First-principles data

At the r²SCAN+rVV10 level, monoclinic Ag2HfTe3 (C2/m) shows a compression modulus of 42 GPa.
At the r²SCAN level, Ti3O (P312) shows a compression modulus of 166 GPa.
According to r²SCAN, RuCu2Al3 (P4/mmm) has a compression modulus of 159 GPa.
According to r²SCAN, orthorhombic Rh2Si (Pnma) has a compression modulus of 242 GPa.
At the r²SCAN level, trigonal Ca3Zn2Ga (P-3m1) shows a compression modulus of 39 GPa.
At the r²SCAN level, La2Pt4Ga3P (P-4m2) shows a compression modulus of 131 GPa.
At the r²SCAN level, hexagonal Pd6GeSb2 (P-62m) shows a compression modulus of 141 GPa.
At the r²SCAN+rVV10 level, Mg2CdZn2Se5 (Imm2) shows a compression modulus of 57 GPa.
According to r²SCAN+rVV10, orthorhombic MgHg2Se3 (Imm2) has a compression modulus of 52 GPa.
At the r²SCAN level, SrSc2Pt3 (P4/mmm) shows a compression modulus of 104 GPa.
At the r²SCAN+rVV10 level, Sr2ZnSbP (Cmc21) shows a compression modulus of 43 GPa.
According to r²SCAN, tetragonal Mg2Sb (I4/mmm) has a compression modulus of 50 GPa.
At the r²SCAN level, Ti8Cu3Ag (P4/mmm) shows a compression modulus of 130 GPa.
Measurements on ScF3 (Pm-3m) find a bulk modulus of 60 GPa (powder, high-pressure diffraction in silicone oil). At the r²SCAN level, ScF3 (P6/mmm) shows a compression modulus of 72 GPa.
At the r²SCAN level, tetragonal ScCu2Ge2 (I4/mmm) shows a compression modulus of 115 GPa.
At the r²SCAN level, monoclinic Pd6P (P21/c) shows a compression modulus of 165 GPa.